Computed values

We ran DFT-r2SCAN on Y₂Mn₃OsSi₄ (P4̄m2, tetragonal) and found that its volume is 16 Å³/atom.
We ran PET-OMat-S+D3(BJ) (machine-learned potential) on GaAlBAs₂P (P1, triclinic) (P1 order with 50% unlike pairs) and found that its E_form is -0.1 eV per atom.
We ran EV93 on LiCoC₄O₄ (P4̄3m, cubic) (at 2 GPa) and found that its calculated E_gap is 4.1 eV.
When Zn₂Ga₃AlO₈ (R3̄m, rhombohedral) (+1.8% shear strain between [1-100] and [0001]) is calculated with DFT-r2SCAN, the mean NN distance is 1.948 Å, the minimum first-shell distance around Ga is 1.975 Å and the first-shell Ga bond distance (max.) is 2.004 Å.
When C₄H₁₂Ag₂N₄O₈Pt (P2₁/c, monoclinic) is calculated with r2SCAN+D3(BJ) (remark: doubtful), the harmonic mean of the directional hole effective masses is 1.069 m_e.
We ran DFT-PBEsol on W₈Pt (I4/mmm, tetragonal) (at 8 GPa) and found that its electronic density of states near the Fermi level (within about 0.2 eV) is 0.800 states/eV per atom.
When LaMnGe (P4/nmm, tetragonal) (-1% uniaxial strain along [001]) is calculated with DFT (LDA), the calculated E_gap is 0.0 eV.
We ran GW (G₀W₀@HSE06) on Be₃ZnS₂Te₂ (P3m1, trigonal) and found that its calculated minimum vertical band gap is 2.188 eV.
We ran TM on BaTi₂AlO₆ (Cm, monoclinic) (+2% uniaxial strain along [001]) and found that its maximum atom-resolved spin moment is 0.711 μB.
We ran DFT-r2SCAN on PrMnTiSn2 (I-4m2) (remark: doubtful) and found that its electronic density of states near the Fermi level (within about 0.2 eV) is 0.991 states/eV per atom, its degree of spin polarisation around E_F is 5.46 % and its maximum atom-resolved spin moment is 3.839 μB.
We ran DFT-r2SCAN on AgInGa₅ (P4/mmm, tetragonal) (+2.4% biaxial strain in the (110) plane) (remark: doubtful) and found that its strain energy per atom is -1.024 meV per atom.
We ran PET-OMat-S (machine-learned potential) on Ti₄In₂Sn₅Ge (Cm, monoclinic) and found that its E_form is -0.2 eV per atom.
When Ga₃N₂Sb (R32, rhombohedral) is calculated with rVV10, the volume is 23 Å³/atom.
We ran DFT-r2SCAN on Sc₂FeAl₄Ga₂ (I4/mmm, tetragonal) and found that its calculated E_gap is 0.0 eV.
We ran HSE06+D3(BJ) on TiSb₄ (Ibam, orthorhombic) (on the lattice of TiBi4) and found that its calculated E_gap is 0.0 eV.
When HfSi₅N₈ (F4̄3m, cubic) is calculated with SevenNet-0+D3(BJ) (machine-learned potential), the volume is 9 Å³/atom.
When Au₂Pd₃NiIn₂ (Amm2, orthorhombic) is calculated with DFT (LDA) (remark: doubtful: it includes the strain energy of another functional's geometry), the E_form is -0.3 eV per atom.
When CoRu2Sb (Fm-3m) (+2% biaxial strain in the (111) plane) is calculated with rVV10, the μ_orb of the most magnetic element is 0.141 μB, the strain energy per atom is 12.45 meV per atom and the average in-plane normal stress (+ tensile, − compressive) is 6.421 GPa.
We ran DFT-HSE06 on Sc₂Co₉Ga (P4/mmm, tetragonal) and found that its calculated E_gap is 0.0 eV.
We ran DFT-r2SCAN on Ga₄AlN₂As₃ (R3m, rhombohedral) (+2% biaxial strain in the (0001) plane) and found that its lattice constant a is 3.745 Å, its c is 45.10 Å, its calculated density is 5.080 g cm⁻³, its mean NN distance is 2.182 Å, its minimum first-shell distance around N is 1.945 Å and its first-shell N bond distance (max.) is 2.223 Å.
We ran DFT-PBEsol on CoFe (C2/m, monoclinic) (+1.5% biaxial strain in the (001) plane) (remark: doubtful) and found that its net spin moment is 0.4 μ_B/atom. Experiment gives unstrained CoFe (CsCl type (B2), Pm-3m) a saturation moment per atom of 2.35 μB (atomically ordered).
When SrO₄ (C2/c, monoclinic) is calculated with SevenNet-l3i5 (machine-learned potential), the bulk modulus B is 53 GPa.
We ran DFT-PBEsol on Ta₈Pt (I4/mmm, tetragonal) and found that its electronic density of states near the Fermi level (within about 0.2 eV) is 0.709 states/eV per atom, its VRH shear modulus G is 82.28 GPa, its VRH-averaged elastic modulus E is 219.7 GPa, its elastic constant C11 is 326.7 GPa, its elastic constant C12 is 174.2 GPa and its elastic constant C13 is 173.9 GPa.
When BiTe (Fm3̄m, cubic) (-0.75% biaxial strain in the (001) plane) is calculated with PBEsol+SOC, the electronic density of states near the Fermi level (within about 0.2 eV) is 0.561 states/eV per atom and the ⟨v_F⟩ is 10.65 10⁵ m/s.
We ran DFT (LDA) on Ni₃Au (P6₃/mmc, hexagonal) and found that its net spin moment is 0.4 μ_B/atom. Experimentally, Ni0.75Au0.25 (alloy, Fm-3m) has a saturation moment per atom of 0.32 μB (quenched solid solution, from saturation magnetisation extrapolated to 0 K).
We ran DFT-HSE06 on Al₂S₃ (I4₁md, tetragonal) and found that its volume is 24 Å³/atom.
We ran DFT-PBEsol on AgZnTe2 (Amm2) and found that its volume is 29 Å³/atom.
We ran DFT-HSE06 on CaAg₂ (P6/mmm, hexagonal) and found that its electronic density of states near the Fermi level (within about 0.2 eV) is 0.312 states/eV per atom and its ⟨v_F⟩ is 9.529 10⁵ m/s.
When Ru₄Ir₅ (I4/mmm, tetragonal) is calculated with DFT-r2SCAN, the lattice constant a is 8.097 Å, the c is 3.813 Å, the calculated density is 18.14 g cm⁻³ and the mean NN distance is 2.662 Å.
We ran DFT-r2SCAN on CaTiF₆ (Fm3̄m, cubic) and found that its volume is 18 Å³/atom. Experimentally, CaTiF6 (R-3m) has a volume of 16.99 Å³/atom (diffraction).
When MnHfF6 (Fm-3m) (spins parallel) is calculated with DFT (LDA), the volume is 16 Å³/atom.
We ran TPSS on VRe (P2₁/m, monoclinic) (+1.5% shear strain between [010] and [100]) and found that its calculated E_gap is 0.0 eV.